Computed values

Ba₅In₄Te₄S₇ (Imm2) by r2SCAN0 => lattice parameter along the a axis 4.397 Å, cell length b 39.361 Å, c-axis lattice parameter 7.409 Å; vs expt.: a = 4.376, b = 39.11, c = 7.345 Å (293 K, diffraction, on the paper's own axes)
cadmium silicon diphosphide chalcopyrite by r2SCAN0 => mean atomic volume 21.0 Å3/atom
α-beryllium sulphate by BLYP => lattice parameter along the a axis 4.675 Å, c-axis lattice parameter 7.012 Å; vs expt.: a = 4.493, c = 6.894 Å (tetragonal)
orthorhombic iridium monosilicide by RPBE => net magnetization 0.00 μB/atom
berthierite (FeSb₂S₄) by HSEsol => μ_spin(Fe) 3.49 μ_B
cubic double perovskite barium yttrium tantalate by r²SCAN => ε_inf 4.26
bcc tantalum metal by revTPSS => mean atomic volume 17.7 Å3/atom; vs expt.: volume = 18.06 Å³/atom (diffraction)
Heusler Co₂TiSn by PBEsol => net magnetization 0.50 μB/atom; vs expt.: saturation moment per atom = 0.5275 μB
CaB₆ (calcium boride) (Pm-3m) by r2SCAN+D4 => G_iso 93.4 GPa, E (polycrystalline average) 234 GPa, ν_iso 0.252, C11 461 GPa, C12 5.4 GPa, C13 5.4 GPa; vs expt.: Young's modulus = 451.11 GPa (293 K)
La₁₀OSe₁₄ (I4₁/acd) by B3LYP => lattice parameter along the a axis 16.221 Å, c-axis lattice parameter 21.516 Å; vs expt.: a = 15.888, c = 21.014 Å (153 K, diffraction)
pyrite-type platinum diantimonide (Pa-3) by vdW-DF2 => incompressibility 71 GPa
NbS₂Cl₂ (C2/m) by r²SCAN => formation energy per atom -1.24 eV atom⁻¹
cubic Laves phase HfV₂ by r2SCAN0 => C33 207 GPa, C44 74.0 GPa, C66 80.6 GPa; vs expt.: C44 = 17 GPa (200 K, sound velocity)
cubic perovskite barium iridium trioxide by LAK (remark: in its own antiferromagnetic order) => net magnetization 0.00 μB/atom; vs expt.: BaIrO3 (9R, C2/m): saturation moment per atom = 0.006 μB (single crystal, weak ferromagnetism, approximate, below Tc)
B2 LuIr (Pm-3m) by BLYP => μ_spin(Ir) 0.00 μ_B
L21 Co₂FeSi by PBE => mean atomic volume 11.1 Å3/atom
C15 NbCo₂ (Fd-3m) by revTPSS => formation energy per atom -0.17 eV atom⁻¹; vs expt.: formation enthalpy = -13.7 kcal/mol (298 K)
delta′-LiAl₃ by r2SCAN+rVV10 => mean atomic volume 15.9 Å3/atom
chalcopyrite cadmium silicon diarsenide by vdW-DF3-opt2 => lattice parameter along the a axis 5.924 Å, c-axis lattice parameter 11.003 Å; vs expt.: a = 5.884, c = 10.882 Å (chalcopyrite, 298 K)
AgAsSe2 (R-3m), on the r2SCAN structure by CAM-B3LYP => calculated direct band gap 3.36 eV; vs expt.: AgAsSe2 (rocksalt (B1), Fm-3m): band gap = 0.9 eV
Pb7Bi4Se13 (C2/m) by optB88-vdW => calculated direct band gap 0.58 eV; vs expt.: band gap = 0.29 eV (monoclinic)
rock-salt europium(II) selenide by r²SCAN => incompressibility 46 GPa; vs expt.: bulk modulus = 52 GPa (cubic)
L21 Ni₂MnGa by RPBE => lattice parameter along the a axis 5.867 Å; vs expt.: a = 5.832 Å (L2_1, 298 K, X-ray diffraction)
CsOs₂O₆ (Fd-3m) by rVV10 => formation energy per atom -1.43 eV atom⁻¹